First-principles data

compound & symmetry & case & method & remark & theoretical energy band gap [eV] & expt. \\
\hline
YPt4Ge & Pmma & (001) surface, 6.8 Å film & HSE & - & 0.00 & - \\
KCuTe & - & (11$\bar{2}$0) thin film, with a thickness of about 11 Å, orientation given in the ordered crystal's own axes & HISS & - & 2.50 & - \\
Ni$_3$Pt$_5$Si$_8$Ge$_8$ & I4/mmm, tetragonal & - & SOGGA & - & 0.00 & - \\
B$_5$P$_2$AsSb$_2$ & R3m, rhombohedral & - & HSE & - & 1.00 & - \\
ordered GaTe$_{0.5}$Se$_{0.5}$ & C2/m, monoclinic & - & HSE06+D3(BJ) & - & 1.30 & GaTe0.5Se0.5 (alloy, monoclinic, C2/m): band gap = 1.8 eV (nanostructure, photoluminescence) \\
Co$_3$Cu & P4/mmm, tetragonal & - & MS-B86bl & - & 0.00 & - \\
ordered Mg$_{0.5}$Zn$_{0.5}$Sc & P4mm, tetragonal & (110) face, 8.9 Å slab & HSEsol & - & 0.00 & - \\
Cu$_2$SnBi & P$\bar{3}$m1, trigonal & (10$\bar{1}$0) face, 7.3 Å slab & GGA-PBEsol & - & 0.00 & - \\
La$_2$Hf$_2$O$_5$Se$_2$ & I4/mmm, tetragonal & (101) face, 12.0 Å slab & r²SCAN & - & 2.01 & - \\
Ca2GaAl2 & C2/m & (010) surface, 6.7 Å film & HSE03 & - & 0.00 & - \\
Sr$_2$Pb$_4$O$_4$Br$_3$Cl & P1, triclinic & - & r2SCAN+rVV10 & - & 2.74 & - \\
Na$_2$ThP$_2$ & P$\bar{3}$m1, trigonal & (11$\bar{2}$0) face, 10.9 Å slab & HSE & - & 1.62 & - \\
TiPdP & - & (001) film, about 11 Å thick (on the ordered crystal's own axes), with V for the outermost Ti & WC & - & 0.00 & - \\
Ag$_2$GaBS$_4$ & I$\bar{4}$, tetragonal & (100) face, 8.2 Å slab & HISS & - & 3.15 & - \\
In$_3$Al$_2$P$_4$As & Imm2, orthorhombic & (100) face, 8.1 Å slab & r²SCAN & - & 1.55 & - \\
VGaO3 & P63/mmc & (10-10) surface, 5.5 Å film & HSE & doubtful & 2.66 & - \\
Cu$_2$ZnI$_4$ & I$\bar{4}$2m, tetragonal & (101) face, 10.6 Å slab & sX-LDA & - & 3.50 & Cu2ZnI4 (I-42m): band gap = 3.1 eV (film, optical absorption) \\
NbW$_4$Mo & C2/m, monoclinic & (100) face, 15.5 Å slab & HSE & - & 0.00 & - \\
MgYPd$_5$AsP & P4mm, tetragonal & - & HSE & - & 0.00 & - \\
Au$_3$In$_5$Sb & Imm2, orthorhombic & (010) face, 20.9 Å slab & BEEF-vdW & - & 0.00 & - \\
CrMn2Si & P4/mmm & (110) surface, 3.9 Å film & r²SCAN & doubtful & 0.00 & - \\
Bi$_2$SSe$_2$ & Pnma, orthorhombic & (010) face, 4.1 Å slab & r2SCAN+D3(BJ)-ATM & - & 1.80 & - \\
LaCr$_2$P$_2$ & I4/mmm, tetragonal & (101) face, 10.7 Å slab & HSE & - & 0.00 & - \\
La2Pt2In & P4/mbm & - & LDA & - & 0.00 & - \\
Ti$_2$Cr & I4/mmm, tetragonal & (101) face, 8.7 Å slab & GGA-PBEsol & - & 0.00 & - \\
MgSc$_3$Au$_2$ & P4/mmm, tetragonal & - & r2SCAN+SOC & - & 0.00 & - \\
Y$_3$Cu$_4$Si$_2$ & C2/m, monoclinic & (110) face, 7.6 Å slab & HISS & - & 0.00 & - \\
Y6Bi5Te & C2/m & - & HISS & - & 0.00 & - \\
Zr$_3$In & P6$_3$/mmc, hexagonal & (0001) face, 10.3 Å slab & HSE & - & 0.00 & - \\
TiCo & Pnma, orthorhombic & (100) face, 13.0 Å slab & LDA & - & 0.00 & bulk TiCo (Pm-3m): band gap = 0 eV (a metal, no gap) \\
NaLiZnO$_2$ & C2/m, monoclinic & (100) face, 21.1 Å slab & HSE & - & 3.38 & - \\
PtAg & Pmmn, orthorhombic & - & HSE & - & 0.00 & - \\